With DFT-PBE, we obtain for NbHfSi4 (space group F222, no. 22) a near-Fermi-level density of states (DOS, window half-width ≈ 0.2 eV) of 0.227 states/eV per atom.
Calculations on Sn2NiPtZr2 (space group R3m, no. 160) with DFT-PBE yield a unit-cell edge length a of 4.447 angstrom, a c-axis length of 21.78 angstrom, a D_calc of 8.995 g/cm3, a mean nearest-neighbour (NN) spacing of 2.682 angstrom, a shortest Ni–neighbor distance in the first coordination shell of 2.645 angstrom and a maximum distance from Ni to its first-shell neighbors of 2.709 angstrom.
Calculations on GaN (space group P63/mmc, no. 194) with PBE0@PBE yield a calculated direct band gap of 3.124 eV. Experimentally, GaN (P63mc) has a band gap of 3.39 eV (300 K).
Calculations on Co3NiCu (space group R3m) (-1.6% uniaxial strain along [0001]) with DFT-PBEsol yield a near-Fermi-level density of states (DOS, window half-width ≈ 0.2 eV) of 0.902 states/eV per atom, a spin polarization near the Fermi level of -65.60 %, a max. atomic spin moment m_s of 1.697 Bohr magnetons and a strain-induced change in total energy of 3.622 meV per atom.
Calculations on CuBiSeO (space group P4/nmm, no. 129) (at 7.5 GPa) with DFT-HSE06 yield a calculated energy gap of 1.30 eV. In experiments on CuBiSeO (P4/nmm) at ambient pressure, the band gap is 0.82 eV (powder, infrared diffuse reflectance).
With DFT-PBEsol, we obtain for Sn2Ti (space group I4/mcm, no. 140) an enthalpy of formation of -0.29 eV per atom.
With DFT-PBE, we obtain for rhombohedral perovskite CsGeCl3 a min. optical phonon freq. at Γ (imag. as negative) of 24.93 cm-1.
Calculations on MoMgO4 (space group Cmcm, no. 63) with PBEsol+U (remark: doubtful) yield an electron effective mass m* of 3.11 mₑ.
With rev-vdW-DF2, we obtain for AsMnSe3 (space group C2/m, no. 12) (remark: doubtful: the gap is so narrow that the bands may be crossed or inverted) a calculated energy gap of 0.07 eV.
With rSCAN, we obtain for wurtzite InSb (space group P63mc, no. 186) (biaxial ε_∥ = +3.6%, (11-20) plane) a strain-induced change in total energy of 22.26 meV per atom and a ⟨σ_∥⟩ (tension positive) of 2.810 GPa.
With DFT-r2SCAN, we obtain for In2Al3N5 (space group R-3m) (remark: doubtful) an electron effective mass m* of 0.24 mₑ.
With PET-OMat-S (machine-learned potential), we obtain for CuAu-ordered GaSb0.5As0.5 (biaxial ε_∥ = -0.5%, (001) plane) a strain-induced change in total energy of 0.370 meV per atom and a ⟨σ_∥⟩ (tension positive) of -0.442 GPa.
With DFT-PBEsol, we obtain for ordered Hf0.75Zr0.25O2 (space group Amm2, no. 38) (-0.8% [010] uniaxial strain) a calculated energy gap of 4.34 eV.
With DFT-PBE, we obtain for NiCo2Fe3 (space group Cmmm, no. 65) (biaxial ε_∥ = +1.5%, (010) plane) a maximum distance from Co to its first-shell neighbors of 3.050 angstrom and an out-of-plane strain normal to (010) of -1.379 %.
Calculations on a sheet of ordered Sn0.375Ge0.625S0.375Se0.625 with DFT-PBE (remark: doubtful) yield an electron affinity χ of 3.95 eV.
Calculations on MnCrBa2O6 (space group Fm-3m, no. 225) with PBE+U yield a cell volume per atom of 12.6 Å³ per atom.